DFT results

With HSE06, we obtain for Sr2AlO3H [I4mm, #107] (under 12 GPa) a calculated smallest direct gap of 6.070 eV.
With r2SCAN, we obtain for Y2ZnIn [P4/mmm, #123] (+1.2% axial strain in the [001] direction) a density of states within about 0.2 eV of the Fermi level of 0.642 states/eV per atom, a mean Fermi velocity of 3.741 10⁵ m/s, an energy relative to the unstrained cell of 0.620 meV/atom and a uniaxial stress, positive in tension of 0.596 GPa.
With MACE-MPA-0 (machine-learned potential), we obtain for Al2CO [R-3m, #166] ((11-20) biaxial strain, ε_∥ = +3%, ε_⊥ = 0) a lowest optical phonon at the zone centre (negative if imaginary) of 99.10 cm⁻¹.
With rSCAN, we obtain for In5AlP5As [P3m1, #156] a calculated smallest direct gap of 0.886 eV.
With MACE-MPA-0 (machine-learned potential), we obtain for L12 NbZn3 [Pm-3m, #221] a formation energy of -0.17 eV per atom.
Calculations on InAl3P3Sb [Pmm2, #25] ((001) in-plane biaxial strain of -1.5%) with HSE06 (remark: without LO-TO splitting) yield a highest zone-center phonon frequency of 445 cm⁻¹.
Calculations on Al5N2As3 [R3m, #160] with r2SCAN+SOC yield a volume of 17.4 Å³ per atom.
With HSE06, we obtain for CuSnF6 [P-1, #2] a net magnetic moment of 0.12 μB per atom.
Calculations on Ba2SrCl6 [P-62m, #189] (+4.5% shear, axes [1-100] and [0001]) with LDA yield an energy relative to the unstrained cell of 3.902 meV/atom and a shear stress of 1.079 GPa.
Calculations on Ba2Sr2Mg4SiGe3 [I4mm, #107] with PET-OMat-S (machine-learned potential) yield a volume of 28.0 Å³ per atom.
With r2SCAN, we obtain for ZrIrAgIn [F-43m, #216] a calculated band gap of 0.00 eV.
Calculations on LiAgSe [F-43m, #216] with LDA yield a lowest optical phonon at the zone centre (negative if imaginary) of 133.3 cm⁻¹.
With MS-PBEl, we obtain for BaIrRhO6 [P312, #149] a density of states within about 0.2 eV of the Fermi level of 0.490 states/eV per atom.
Calculations on Ba2Sb2O7 [Imma, #74] with DD-RSH-CAM yield a calculated band gap of 4.37 eV.
With optPBE-vdW, we obtain for Mo2IrRu5Al4 [I4/mmm, #139] a volume of 14.1 Å³ per atom.
With r2SCAN, we obtain for AuZnAl4 [I41/amd, #141] (in the unit cell of NiZnAl4) a calculated band gap of 0.00 eV.
With PBEsol, we obtain for MnFe2Ni [I4/mmm, #139] (remark: doubtful) a net magnetic moment of 0.48 μB per atom.
Calculations on TaNbPt3 [Cmcm, #63] with r2SCAN yield a formation energy of -0.66 eV per atom.
Calculations on Ga4Al4TeSe7 [P3m1, #156] (+2% axial strain in the [11-20] direction) with r2SCAN+D3(BJ)-ATM yield a calculated band gap of 0.95 eV.
With evGW0@r2SCAN, we obtain for CaCu2SiS4 [I-42m, #121] (remark: doubtful: the k-mesh, or the interpolation on it, may be too coarse) a calculated band gap of 2.80 eV.
With PET-MAD-S 1.6 (machine-learned potential), we obtain for AlB2-type TaB2 [P6/mmm] a volume of 9.1 Å³ per atom. When TaB2 (P6/mmm) is measured, the volume is 8.81 Å³/atom (diffraction).
With HSE06, we obtain for Mg4SSe3 [Pm-3m, #221] (under 3 GPa) a calculated smallest direct gap of 2.882 eV.
Calculations on ZrAuCl6 [P-1, #2] ((010) in-plane biaxial strain of -2%) with r2SCAN+D3(BJ) yield a lattice constant a of 5.875 Å, a lattice constant b of 6.504 Å, a lattice constant c of 6.484 Å, a density of 4.230 g/cm³, a mean distance to the nearest neighbour of 2.412 Å and a shortest distance from Au to its first shell of neighbours of 2.416 Å.
With r2SCAN+SOC, we obtain for Sc2HfPt3 [Immm] a volume of 18.6 Å³ per atom.